Computed values

DFT-LDA gives a sheet of Sb2Se3 (Pnma) (2 layers) an ionization potential of 5.20 eV. As measured, Sb2Se3 (orthorhombic, Pbnm setting, Pnma) has an ionisation energy of 5.13 eV ((100) face, XPS valence band edge and secondary electron cut-off).
DFT-LDA gives ZrTiN (Cmmm, orthorhombic) a density of states N(E) averaged over approximately EF ± 0.2 eV of 0.555 states/eV per atom.
DFT (PBE) gives the (11-20) surface of Al2AsP (P3m1) (11.9 Å film) an ionization potential of 5.48 eV.
HSE06@PBE predicts that the (10-10) AgLiCl2 surface (R-3m, rhombohedral) (5.4 Å thick layer) has a calculated energy band gap of 3.99 eV.
DFT (PBEsol) gives F_i[0] in CaSrF4 (R-3m, rhombohedral) (vs. pure elements, 24 atoms/cell) an E_f of 0.76 eV.
DFT (PBE) predicts that β-trisilicon tetranitride has an a-axis length of 7.663 angstrom and a c-axis lattice parameter of 2.926 angstrom. Experiment gives it a = 7.606, c = 2.909 Å (β).
DFT-LDA predicts that theta-CuGa2 (P4/mmm) (under -0.75% of biaxial strain in the (001) plane) has a density of states N(E) averaged over approximately EF ± 0.4 eV of 0.264 states/eV per atom.
r2SCAN meta-GGA gives N_O (next to 2 Ta) in TaNbO5 (Pm, monoclinic) (1 in every 20 substituted) (remark: doubtful: it includes the strain energy of another functional's geometry) a ΔE_sub of 5.30 eV.
r2SCAN meta-GGA predicts that Bi_Si in MgSiTe3 (R3m, rhombohedral) (1 in every 7 substituted) has a density of states N(E) averaged over approximately EF ± 0.4 eV of 0.530 states/eV per atom.
r2SCAN meta-GGA predicts that the (101) surface of RbInTe2 (I4/mcm) (5.6 Å film) has a nearest-neighbor distance averaged over all atoms of 3.053 angstrom, a vertical distance between the film's topmost and bottommost nuclei of 3.890 angstrom and a shortest interatomic distance of 2.812 angstrom.
DFT-LDA predicts that the (001) HfZr2N3 surface (I4/mmm, tetragonal) (6.9 Å thick layer) has a density of states N(E) averaged over approximately EF ± 0.2 eV of 0.359 states/eV per atom.
r2SCAN meta-GGA predicts that the (100) theta-Al2Cu surface (I4/mcm, tetragonal) (12.0 Å thick layer) has a nearest-neighbor distance averaged over all atoms of 2.487 angstrom, a vertical distance between the film's topmost and bottommost nuclei of 10.50 angstrom and a shortest interatomic distance of 2.406 angstrom.
vdW-DF-cx gives Hf2Ti2VN5 (Imm2, orthorhombic) a net magnetization of 0.04 μB/atom.
optB86b-vdW predicts that a sheet of BiAsSeTe2 (R3m) (2 layers) (remark: doubtful) has an ionization potential of 5.14 eV.
DFT (PBEsol) gives Si2GeSn (P3m1, trigonal) a density of states N(E) averaged over approximately EF ± 0.4 eV of 0.099 states/eV per atom.
HSE06@PBE predicts that the (100) surface of PbBr2 (P42/mnm) (14.1 Å film) (remark: doubtful: the step to a band edge, which was taken from another method's bands, may not hold here) has a calculated energy band gap of 3.54 eV. As measured, bulk PbBr2 (Pnma) has an optical gap of 3.97 eV (8 K, polarized reflectance).
non-SCC DFTB (tight binding) gives the (0001) alpha-quartz silicon(IV) oxide surface (5.4 Å thick layer) a surface energy of 1.60 J/m². In the lab, SiO2 (quartz, P3121) shows a mean surface energy of 0.78 J/m² (powder).
PBE+D3(BJ) predicts that the (100) surface of Al5NP4 (Imm2) (5.6 Å film) has a calculated minimum direct band gap of 0.484 eV.
PBE+D3(BJ) gives Cu_i[0] in SnGeS3Se (C2/m, monoclinic) (vs. pure elements, 24 atoms/cell) (remark: doubtful: it includes the strain energy of another functional's geometry) an E_f of -0.36 eV.
MACE-MPA-0 (machine-learned potential) gives a neutral O interstitial in hexagonal diamond Si (P63/mmc) (36-atom cell, from the pure elements) an E_f of -2.61 eV.
BLYP predicts that Bi3SbS2Te4 (Cm, monoclinic) (remark: doubtful: it includes the strain energy of another functional's geometry) has a formation energy of -0.06 eV per atom.
PBEsol+D3(BJ) gives the (110) surface of zinc-blende CdTe (F-43m) (7.0 Å film) a conduction band minimum below the vacuum level of 3.71 eV. Measurements on CdTe (zinc blende, F-43m) find an electron affinity of 4.28 eV (300 K).
DFT (PBEsol) gives the (100) Mg2SnSiN4 surface (I-4, tetragonal) (7.1 Å thick layer) a surface energy of 2.98 J/m².
DFT (PBEsol) predicts that CrSb2 (Pnnm) (remark: not the ground state; doubtful: it relaxed to a cell whose proportions differ from the given one's by over 8%) has a density of states N(E) averaged over approximately EF ± 0.2 eV of 0.550 states/eV per atom, an electron spin polarization in an energy window around EF of -92.52 % and a maximum atom-resolved spin moment of 2.053 μ_B. In experiments on it, the ordered moment is 1.9 μB (orthorhombic marcasite, for Cr, neutron diffraction).